PBE+D3(BJ) run on AsCdClZn in P3m1, trigonal finished: formation energy = -0.40 eV/atom
DFT (PBE) run on AuIrNi2 in Pmmm, orthorhombic, under 1.5 GPa pressure finished: volume = 13.5 Å³/atom
SevenNet-0 (machine-learned potential) run on GeNi8Si7 in Pm, monoclinic finished: lowest optical phonon at the zone centre (negative if imaginary) = 72.74 cm⁻¹
DFT (PBEsol) run on Sn2Sb2Se5 in Cm, +1.6% biaxial strain in the (001) plane finished: volume = 28.0 Å³/atom
DFT (PBEsol) run on BiNi in P6_3/mmc, hexagonal, fixed NiSb cell finished: magnetic moment = 0.00 μB/atom
rigid-ion Morse (force field) run on GeO4Sn in Cmmm, orthorhombic, -3% axial strain in the [001] direction finished: volume = 10.5 Å³/atom
DFT (PBE) run on SmRe2Fe10 in Immm finished: formation energy = -0.01 eV/atom
rSCAN run on EuSi2 in P4_132, cubic finished: magnetic moment = 2.33 μB/atom
revTPSS run on Au2P in Fd-3m finished: formation energy = 0.64 eV/atom
DFT-LDA run on GeSc4Te7 in P-3m1, trigonal finished: volume = 27.1 Å³/atom
MACE-MPA-0 (machine-learned potential) run on CrN6Ti3W2 in P-6, hexagonal finished: volume = 10.2 Å³/atom
SCAN run on InO6Sc3 in Cm, monoclinic finished: calculated smallest direct gap = 4.059 eV
RPBE run on InS2Tl in R-3m, rhombohedral finished: calculated band gap = 0.82 eV [measured: InS2Tl (layered, C2/c): band gap = 2.28 eV (fundamental absorption edge)]
DFT (PBEsol) run on Au10BaSr in P6/mmm, hexagonal finished: formation energy = -0.43 eV/atom
PBE0@PBE run on Al2TaBiO8 in P2 finished: calculated smallest direct gap = 3.941 eV
DFT (PBEsol) run on Al8Co3Ru5 in Pmmm, orthorhombic finished: lattice constant a = 2.930 Å, lattice constant b = 5.853 Å, lattice constant c = 11.69 Å, density = 7.441 g/cm³, mean distance to the nearest neighbour = 2.515 Å, shortest distance from Ru to its first shell of neighbours = 2.543 Å
DFT (PBE) run on K2NbO6Ta in P4mm, tetragonal, uniaxial ε_[100] = +1.5%, ε_⊥ = 0 (remark: doubtful) finished: electron effective mass = 0.43 m_e
DFT (PBE) run on Sc4Mn2Al2Sn3 in Ibam finished: magnetic moment = 0.00 μB/atom
DFT (PBEsol) run on AlAs4Ga2In in P-4m2, tetragonal, -2.25% axial strain in the [110] direction finished: volume = 24.0 Å³/atom
r2SCAN meta-GGA run on C2Mo3N2Nb in P3m1, trigonal, (0001) in-plane biaxial strain of +1.2% finished: volume = 10.6 Å³/atom
PET-MAD-S 1.6 (machine-learned potential) run on In2N4ScY in Pmmm, orthorhombic, +1% axial strain in the [001] direction finished: volume = 12.9 Å³/atom
DFT-LDA run on Ge5N8Si in Pm, monoclinic finished: formation energy = -0.61 eV/atom
LAK run on Ag4In6K in P-6m2, hexagonal finished: formation energy = -0.10 eV/atom
DFT (PBEsol) run on Mg3ZnO4 in C2/m, -3.6% biaxial strain in the (001) plane finished: energy relative to the unstrained cell = 29.46 meV/atom, mean in-plane stress, positive in tension = -14.57 GPa